Computed values

r2SCAN meta-GGA gives Sc₂Cu₃ intermetallic (space group I4/mmm) a root-mean-square Fermi velocity of 4.65 10⁵ m/s, a plasma frequency along a of 4.76 eV, a plasma frequency along b of 4.76 eV and a plasma frequency along c of 4.11 eV.
DFT (PBEsol) predicts that Y₂AgAl₃ intermetallic (space group Cm) (wavelength: 633, thickness: 10) has a least plasma energy over polarisations of 2.90 eV, a ratio of the second-greatest to the greatest of the three principal plasma energies of 0.81, a reflectance at 633 nm of 50 %, a plasmonic quality −ε1/ε2 at 633 nm of 0.00, a lightness L* of 75 and a redness a* of 0.00.
r²SCAN+rVV10 predicts that HgZnS2 (space group R3m) has a net moment of 0.00 μB per atom.
isotropic Eliashberg theory in r²SCAN gives Nb (space group Im-3m) a superconducting temperature by isotropic Eliashberg theory of 16.5 K. Experiment gives it a superconducting temperature of 9.46 K (zero field).
r²SCAN's bands fitted to HSE06's (with spin-orbit coupling) predicts that Mg₂ZnSeS₂ (space group Cmc2₁) has a band gap of the bands used, in HSE06 with spin-orbit coupling of 3.79 eV.
phonons at Γ and the response to a field (r²SCAN+rVV10) predicts that Hg(OH)F (space group P2₁2₁2₁) has a static permittivity, as AMSET was given it of 8.8 and a polar phonon's effective energy of 38 meV.
r2SCAN meta-GGA gives the (210) surface plane of cadmium beryllium sulfide CdBeS₂ (space group Pna2₁) a surface energy of 0.50 J/m².
r2SCAN meta-GGA gives 2H-AgNiO₂ (space group P6₃/mmc) a largest atomic moment of 0.98 μB, a magnetisation of 0.26 T, a size of the spin polarisation at Fermi level of 100 % and a lead of parallel spins over the best other order of 13 meV per magnetic atom. In experiments on AgNiO2 (2H delafossite, charge-ordered tripled cell, P6322), the ordered moment is 1.552 μB (for Ni, 4 K, neutron powder diffraction).
Boltzmann equation in r²SCAN predicts that the indium tin oxide In₃SnO₆ (space group R3̄) (remark: without scattering by electrons; metallic, and in good metals electrons carry most of the heat; the lattice part leaves out scattering by electrons, so may be too high) has an electronic thermal conductivity by Wiedemann Franz at 300 K (r2SCAN) of 44.00 W/(m K), a ratio of the best direction's lattice thermal conductivity to the worst's at 300 K by the Boltzmann equation in r2SCAN of 1.21, a lattice thermal conductivity in its worst direction at 300 K by the Boltzmann equation in r2SCAN of 3.96 W/(m K) and a mean lattice thermal conductivity in r2SCAN at 300 K of 4.5 W/(m K).
r2SCAN meta-GGA gives the silver zinc fluoride AgZn₂F₅ (space group C2/m) a shear modulus of 18 GPa and a Young's modulus of 49 GPa.
r2SCAN meta-GGA predicts that the barium vanadium oxide Ba₃V₂O₇ (space group I4/mmm) (remark: the magnetic order is undecided) has a net moment of 0.17 μB per atom.
r²SCAN+DMFT at 600 K with J = 0.4 eV and a fixed double counting gives the scandium iron silicide ScFe₂Si₂ (space group Pbcm) (j: 0.4, double counting: fixed, bands: r2scan, kelvin: 600) a resistivity's change with a tenth of the assumed scattering rate of 31 % and a paramagnet's electronic thermal conductivity at 600 K by DMFT of 2.4 W/(m K).
HSE06 with spin-orbit coupling where it matters, over all directions predicts that the calcium cadmium oxide CaCdO₂ (space group P4/mmm) (carriers: electrons) has a mean electron mass of 0.23 electron masses.
r2SCAN meta-GGA gives Mg2InPN4 (space group Pmn21) a lattice thermal conductivity in its best direction at 300 K by the Boltzmann equation in r2SCAN of 33.71 W/(m K).
r2SCAN meta-GGA predicts that HfNb₂Mo intermetallic (space group Immm) has a bulk modulus of 167 GPa.
HSE06 hybrid DFT predicts that ZnGa₄As₄S (space group R3m) (carriers: electrons) has an electron mass in HSE06, in the lightest direction of 0.10 mₑ, an electron mass in HSE06, in the heaviest direction of 0.10 mₑ, an assured density-of-states mass of the electrons in HSE06 of 0.09 mₑ, a complexity factor of the electrons in HSE06 of 0.9, an assured complexity factor of the electrons in HSE06 of 0.9 and a least vertical distance from the electrons' band to the next, near its edge, in HSE06 of 0.14 eV.